{"formula": "CuZnO2", "sg": "No. 123", "xc": "PW91", "DOS at the Fermi level [states/eV per atom]": 0.365, "⟨vF⟩ [10⁵ m/s]": 4.677}
{"formula": "Zr3N", "sg": "No. 167", "case": "-1.5% biaxial strain parallel to (0001)", "xc": "LDA (VWN)", "DOS at the Fermi level [states/eV per atom]": 0.857}
{"formula": "Au3Ag2Pt", "sg": "No. 99", "case": "constrained to the PtAg2Cu3 lattice", "xc": "DFT (PBE)", "DOS at the Fermi level [states/eV per atom]": 0.253}
{"formula": "InBi (indium bismuthide)", "sg": "No. 166", "xc": "DFT-LDA", "DOS at the Fermi level [states/eV per atom]": 0.552, "⟨vF⟩ [10⁵ m/s]": 12.31, "energy relative to the F-43m phase [meV atom⁻¹]": 23.92}
{"formula": "AgHgPd2", "sg": "No. 12", "case": "+2% biaxial strain parallel to (010)", "xc": "DFT (PBEsol)", "DOS at the Fermi level [states/eV per atom]": 0.448, "⟨vF⟩ [10⁵ m/s]": 6.560, "energy relative to the unstrained structure [meV atom⁻¹]": 9.564, "⟨σ∥⟩ (tension positive) [GPa]": 4.408}
{"formula": "AlZr3HfYN2", "sg": "No. 156", "xc": "LDA+SOC", "DOS at the Fermi level [states/eV per atom]": 0.639}
{"formula": "Al2YSi2", "sg": "No. 164", "case": "at 2 gigapascals", "xc": "DFT (PBEsol)", "DOS at the Fermi level [states/eV per atom]": 0.320}
{"formula": "Al", "sg": "Fm-3m", "xc": "DFT (PBE)", "DOS at the Fermi level [states/eV per atom]": 0.417, "⟨vF⟩ [10⁵ m/s]": 14.37}
{"formula": "WPb2", "sg": "P6222", "xc": "DFT (r2SCAN)", "DOS at the Fermi level [states/eV per atom]": 0.518}
{"formula": "NiCo3Fe2", "sg": "No. 8", "case": "+0.75% biaxial strain parallel to (100)", "xc": "DFT (PBE)", "DOS at the Fermi level [states/eV per atom]": 0.942, "spin polarization near EF [%]": -67.69, "largest local spin magnetic moment μ_spin [μ_B]": 2.644, "energy relative to the unstrained structure [meV atom⁻¹]": 1.040, "⟨σ∥⟩ (tension positive) [GPa]": 2.298}
{"formula": "AlTiBi2O6", "sg": "No. 123", "case": "at 9 gigapascals", "xc": "revTPSS", "DOS at the Fermi level [states/eV per atom]": 0.285}
{"formula": "cubic barium ruthenate", "xc": "DFT (r2SCAN)", "DOS at the Fermi level [states/eV per atom]": 0.241, "spin polarization near EF [%]": -56.97, "VRH shear modulus G [GPa]": 102.1, "E_Hill [GPa]": 255.8, "C11 [GPa]": 326.8, "C12 [GPa]": 94.87}
{"formula": "WVSb2", "sg": "No. 164", "xc": "DFT (PBE)", "remark": "doubtful", "DOS at the Fermi level [states/eV per atom]": 0.889}
{"formula": "Ni4N", "sg": "Pm-3m", "xc": "DFT-LDA", "DOS at the Fermi level [states/eV per atom]": 1.569, "spin polarization near EF [%]": -41.91, "largest local spin magnetic moment μ_spin [μ_B]": 0.631}
{"formula": "Mo2IrCu", "sg": "Pmm2", "case": "at 8 GPa", "xc": "DFT (PBE)", "DOS at the Fermi level [states/eV per atom]": 0.658, "⟨vF⟩ [10⁵ m/s]": 4.170}
{"formula": "HfN (hafnium nitride)", "sg": "No. 186", "xc": "WC", "DOS at the Fermi level [states/eV per atom]": 0.707}
{"formula": "LiMoTa2", "sg": "No. 225", "xc": "DFT (r2SCAN)", "DOS at the Fermi level [states/eV per atom]": 0.758}
{"formula": "Co (cobalt)", "sg": "No. 225", "experiment": "Co (cubic close-packed (fcc), nanocrystalline, Fm-3m): ordered moment 1.8 μB (film, 21.6 nm, for Co, 300 K, SQUID magnetometry)", "xc": "DFT (r2SCAN)", "DOS at the Fermi level [states/eV per atom]": 0.633, "⟨vF⟩ [10⁵ m/s]": 5.554, "spin polarization near EF [%]": -59.62, "largest local spin magnetic moment μ_spin [μ_B]": 1.946}
{"formula": "TaZrSi2", "sg": "R-3m", "case": "-1% biaxial strain in the (0001) plane", "xc": "WC", "DOS at the Fermi level [states/eV per atom]": 0.647, "⟨vF⟩ [10⁵ m/s]": 5.085}
{"formula": "NiPtGeSi", "sg": "No. 31", "case": "sheared by +0.75% between the [100] and [010] axes", "xc": "DFT (PBEsol)", "DOS at the Fermi level [states/eV per atom]": 0.311, "energy relative to the unstrained structure [meV atom⁻¹]": 0.212, "τ_shear [GPa]": 0.642}
{"formula": "FeTiLa2O6", "sg": "No. 123", "xc": "DFT (PBEsol)", "DOS at the Fermi level [states/eV per atom]": 0.451, "spin polarization near EF [%]": -64.87}
{"formula": "NbTa2N3", "sg": "No. 189", "xc": "DFT (PBE)", "DOS at the Fermi level [states/eV per atom]": 0.121}
{"formula": "ZrN (zirconium nitride)", "sg": "No. 216", "xc": "LAK", "DOS at the Fermi level [states/eV per atom]": 0.308, "⟨vF⟩ [10⁵ m/s]": 7.257}
{"formula": "ZnSiPBi", "sg": "No. 160", "case": "at 2 gigapascals", "xc": "DFT (PBE)", "remark": "doubtful: the k-mesh, or the interpolation on it, may be too coarse", "DOS at the Fermi level [states/eV per atom]": 0.626, "⟨vF⟩ [10⁵ m/s]": 5.280}